First-principles data

Task: estimate the hybrid DFT (HSE06) result for GeSi2N4 [Pm].
Answer: calculated widest gap near the Fermi level 5.254 eV and calculated gap between filled and empty levels 5.254 eV

Q: What does PET-MAD-S 1.6 (machine-learned potential) give for In3Al2AsSb4 [Cm]?
A: The bulk modulus is 48 GPa.

Task: estimate the DFT (PBE) result for BaSrZrTiO6 [F-43m].
Answer: bulk modulus 158 GPa

Task: estimate the DFT (PBE) result for the (010) surface plane of HfTiSi2 [P21/m] (3.7 Å thick layer) (remark: doubtful: it includes the strain energy of another functional's geometry).
Answer: surface energy 1.9 J/m2

Task: estimate the Stillinger-Weber (force field) result for a 2D form of WSeS (remark: doubtful: the cell and its end members may not have kept one structure).
Answer: energy of mixing from WSe2 and WS2 as such sheets 11.48 meV/atom

Task: estimate the DFT (r2SCAN) result for a neutral Si monovacancy (next to 4 Nb and 2 Pt) in NbPt2Si3 [Pmc21] (24-atom supercell, referenced to the pure elements).
Answer: formation energy 2.7 eV

Q: What does RPBE give for Pb2SnSe3 [P-1] (remark: doubtful: the k-points may have missed a band edge, or a crossing of bands)?
A: The calculated gap between filled and empty levels is 0.107 eV.

Q: What does DFT (LDA) give for AgInTe2 [I-42d]?
A: The volume is 32 Å³/atom.
Measurements on AgInTe2 (I-42d) find a volume of 33.02 Å³/atom (diffraction).

Task: estimate the DFT (PBE) result for N-site S (next to 4 Mo and 2 W) in WMoN2 [Pmm2] (x_S = 12.5%).
Answer: lattice constant a 2.929 Å, lattice constant b 2.924 Å, lattice constant c 5.055 Å, mean distance from the doped site to its 6 nearest neighbours 2.361 Å and change in volume per atom 5.079 %

Task: estimate the DFT (PBE) result for rhombohedral Bi.
Answer: lattice constant a 4.579 Å, lattice constant c 12.13 Å, density 9.451 g/cm³, mean distance to the nearest neighbour 3.106 Å and shortest distance between two atoms 3.106 Å
In the lab, it shows a = 4.537, c = 11.838 Å (trigonal, hexagonal axes) and a density of 9.8 g/cm³ (rhombohedral, 298 K).

Q: What does RPBE give for the (110) surface of Li2GeO3 [Cmc21] (4.8 Å film) (remark: doubtful: it includes the strain energy of another functional's geometry)?
A: The surface energy is 0.9 J/m2.

Q: What does PBE+D3(BJ) give for a sheet of InTe [P63/mmc] (2 layers)?
A: The ionization potential is 5.1 eV.

Task: estimate the PBE+D3(BJ) result for Al4P3As [Pm].
Answer: calculated widest gap near the Fermi level 1.448 eV and calculated gap between filled and empty levels 1.448 eV

Q: What does r2SCAN+SOC give for a neutral Si monovacancy (site 4 of 4) in ZrTiSi4 [Amm2] (30-atom supercell, referenced to the pure elements) (remark: doubtful: it includes the strain energy of another functional's geometry)?
A: The formation energy is 1.5 eV.

Task: estimate the DFT (PBEsol) result for the (010) surface plane of PtNiSi2 [Pmc21] (5.8 Å thick layer).
Answer: surface energy 2.3 J/m2

Q: What does MACE-MPA-0+D3(BJ) (machine-learned potential) give for a neutral N monovacancy (next to 1 Ga and 3 In) in InGaN2 [R3m] (28-atom supercell, referenced to the pure elements)?
A: The formation energy is 1.0 eV.